Calculations on CdZn3S3Te (Imm2) with PET-OMat-S (machine-learned potential) yield a volume of 24 A^3/atom.
Calculations on monoclinic ZrO₂ (#14) with rigid-ion Morse (force field) yield a volume of 12 A^3/atom. When ZrO2 (P21/c) is measured, the volume is 11.72 Å³/atom (diffraction).
With vdW-DF2, we obtain for a neutral Ru interstitial in RuAgSn4 (Fmmm) (24-atom cell) an electronic density of states near the Fermi level (within about 0.4 eV) of 0.377 states/eV per atom.
With DFT-r2SCAN, we obtain for an Al substitutional on Ni (AlNi) in SnNiMn (#216) (1 out of 8) a spin polarization near the Fermi level of -0.93 %, a total spin magnetic moment of the cell of 29.74 Bohr magnetons and a max. atomic spin moment m_s of 3.818 Bohr magnetons.
Calculations on a (010) slab of Al₄Ni₄CoTi (#8) (6.1 Å thick layer) with DFT-PBEsol yield a workfunction of 4.7 eV.
With PET-OMat-S+D3(BJ) (machine-learned potential), we obtain for a Sb substitutional on Se (SbSe) (site 4 of 5) in Sn₄HfSe₁₀ (#12) (1 out of 20) a substitution energy E_sub of 1.2 eV.
With DFT (LDA), we obtain for a (101̄1) slab of In₂Ta₃Se₆ (#155) (10.1 Å thick layer) a workfunction of 4.3 eV.
With DFT-HSE06, we obtain for a neutral Hf interstitial in HfZr3O8 (C222) (36-atom cell) (remark: doubtful: a label or description may not fit the structure that was computed) a largest host-atom relaxation distance of 2.602 Å.
With SevenNet-l3i5 (machine-learned potential), we obtain for Rh3CuNi4 (Cmmm) a Hill shear modulus of 69.77 GPa, an aggregate Young's modulus Y (VRH) of 188.4 GPa, a Γ-point frequency of the computational cell's topmost phonon branch of 256.6 1/cm, a mixing energy relative to Rh₃Ni₅ and Rh₃Cu₅ in the Cmmm structure of -6.141 meV/atom, a ν (Hill average) of 0.350 and a longitudinal sound velocity v_l (polycrystalline) of 5.437 km s⁻¹.
Calculations on a neutral Sc vacancy (site 2 of 2) in Mg3Sc6O (R-3m) (40-atom cell, from the pure elements) with DFT-HSE06 (remark: doubtful: it includes the strain energy of another functional's geometry) yield a defect formation energy of 1.0 eV.
Calculations on the neutral Ti vacancy (VTi) (site 1 of 4) in Mo₃Ti₅C₂N₂ (#5) (36-atom supercell, elemental reference states) with DFT-PBEsol yield a defect formation energy of 3.5 eV.
Calculations on a (112̄0) slab of NiCoFe₂ (#160) (7.4 Å thick layer) with DFT-r2SCAN (remark: doubtful: the cells may differ in a second way, such as a distortion that only some of them made, so their differences needn't come from the stated change) yield a workfunction of 4.1 eV.
With DFT-HSE06, we obtain for MnCs₂F₅ (#123) (remark: not the ground state) an a-axis length of 6.467 Å and a c-axis lattice parameter of 4.284 Å. In experiments on MnCs2F5 (P4/mmm), a = 6.42, c = 4.229 Å (298 K, X-ray diffraction).
Calculations on a neutral Ni-on-Br antisite defect (NiBr) in NiCsC₂N₂Br (#139) (28-atom supercell, elemental reference states) with r2SCAN+rVV10 yield a defect formation energy of 5.5 eV.
With DFT-r2SCAN, we obtain for a Zn substitutional on Mg (ZnMg) (site 2 of 2) in beta-MoMgO₄ (1 out of 4) an a-axis length of 10.29 Å, a unit-cell parameter b of 9.253 Å, a c-axis lattice parameter of 7.050 Å, an average nearest-neighbor distance at the 6-coordinate dopant site of 2.091 Å and a volume change per atom of 0.191 %.
With DFT-PBEsol, we obtain for a neutral Sn-on-Au antisite defect (SnAu) (site 5 of 5) in Sn₄GaAu₅ (#1) (30-atom supercell, elemental reference states) a defect formation energy of 0.6 eV.